We ran PBEsol on Y2NbVO8 (space group I-4m2) (+0.5% biaxial strain in the (110) plane) and found that its cell volume per atom is 13.7 A^3/atom.
When HgZn3Se2Te2 (space group Pmm2) is calculated with PET-OMat-S+D3(BJ) (machine-learned potential), the cell volume per atom is 27.0 A^3/atom.
When monoclinic sulfur (S) (space group P2_1/c) ((100) in-plane biaxial strain of -3.6%, no out-of-plane cell relaxation) is calculated with HSE03, the calculated energy gap is 2.92 eV. Experiment gives unstrained S (Fddd) a band gap of 2.6 eV (300 K).
We ran MACE-MPA-0 (machine-learned potential) on orthorhombic CsAuHgSe2 (space group Cmme) and found that its cell volume per atom is 34.8 A^3/atom.
We ran SOGGA11 on rhombohedral Al4Nb3C6 (space group R-3m) and found that its enthalpy of formation is -0.59 eV per atom.
When orthorhombic FeNi7B4 (space group Cmm2) (+3% shear deformation between [001] and [010]) is calculated with PBEsol, the N(E) within ~0.4 eV of EF is 0.704 states/eV per atom, the spin polarization near EF is -10.83 %, the max. atomic spin moment ms is 1.624 Bohr magnetons, the energy relative to the unstrained structure is 2.571 meV atom⁻¹ and the shear stress is 3.216 GPa.
When orthorhombic Ti2MnPt2CoAl2 (space group C222) (C222 configuration) is calculated with PET-OMat-S (machine-learned potential), the bulk modulus K is 177 GPa.
We ran PBEsol on orthorhombic CeCuHf2N4 (space group Cmcm) and found that its N(E) within ~0.4 eV of EF is 0.920 states/eV per atom, its spin polarization near EF is 38.15 % and its max. atomic spin moment ms is 0.354 Bohr magnetons.
We ran PBEsol on trigonal CoAuSn2 (space group P-3m1) and found that its cell volume per atom is 18.9 A^3/atom.
We ran HSE06 on trigonal PtTl2F6 (space group P-3m1) (+3% uniaxial strain parallel to [1-100]) and found that its calculated energy gap is 3.86 eV.
When tetragonal lithium iron(III) oxide (LiFeO2) (space group I4_1/amd) (90° magnetic spiral) is calculated with PBEsol, the magnetic moment per atom is 0.00 μ_B/atom.
We ran HSE06 on trigonal ordered Mg0.25Cd0.25Hg0.5Se (space group P3m1) (P3m1 chemical order, 10% hetero-pairs) and found that its relative energy taking the P3m1 atomic ordering with 20% unlike-species pairs as zero is -0.631 meV atom⁻¹.
When hexagonal scandium phosphide (ScP) (space group P-6m2) is calculated with r2SCAN, the enthalpy of formation is -1.35 eV per atom. Experiment gives ScP (Fm-3m) a formation enthalpy of -343 kJ/mol (298 K, Knudsen effusion at 1767-2209 K).
We ran HSE06+D3(BJ) on monoclinic ordered HfSe2.5S0.5 (space group Pm) (in the Ti2Se5S lattice) and found that its calculated energy gap is 0.00 eV.
When monoclinic Ag2Te2Se (space group C2/m) ((001) in-plane biaxial strain of -4.5%, no out-of-plane cell relaxation) is calculated with LDA, the N(E) within ~0.2 eV of EF is 0.461 states/eV per atom.
We ran rigid-ion Morse (force field) on cubic Ca3GeO5 (space group P-43m) (biaxial ε∥ = -0.5%, (001) plane) and found that its energy relative to the unstrained structure is 0.135 meV atom⁻¹ and its average of the two in-plane principal stresses (tension taken as positive) is -0.290 GPa.
When TiVSn2S8 (space group P2/m) (+2% biaxial strain in the (001) plane) is calculated with r2SCAN+D3(BJ), the longest S–neighbour distance in the first coordination sphere is 2.569 Å and the (001) out-of-plane strain is -0.731 %.
We ran rVV10 on C12H10P2Te2 (space group P1) and found that its orientationally averaged effective hole mass (harmonic average) is 0.968 mₑ.
When cubic indium monotelluride (InTe) (space group Pm-3m) is calculated with HSE12s, the ⟨vF⟩ is 8.209 10⁵ m/s.
When orthorhombic Fe2CoB2 (space group Immm) (at a pressure of 15 GPa) is calculated with r2SCAN, the N(E) within ~0.2 eV of EF is 0.579 states/eV per atom, the spin polarization near EF is -57.64 % and the max. atomic spin moment ms is 2.213 Bohr magnetons.
We ran PBEsol on monoclinic NiVO4 (space group P2/c) (-1.5% uniaxial strain parallel to [010]) and found that its magnetic moment per atom is 0.15 μ_B/atom.
We ran PBEsol on orthorhombic Na3TaSe3Te (space group Cmc2_1) and found that its cell volume per atom is 26.7 A^3/atom.
When trigonal Mn3Co5Pt2 (space group P3m1) is calculated with PET-OMat-S (machine-learned potential) (remark: without LO-TO splitting), the highest optical phonon frequency at Γ is 283 cm⁻¹.
We ran PBEsol on orthorhombic Au2GaPb2 (space group Cmc2_1) and found that its N(E) within ~0.2 eV of EF is 0.307 states/eV per atom.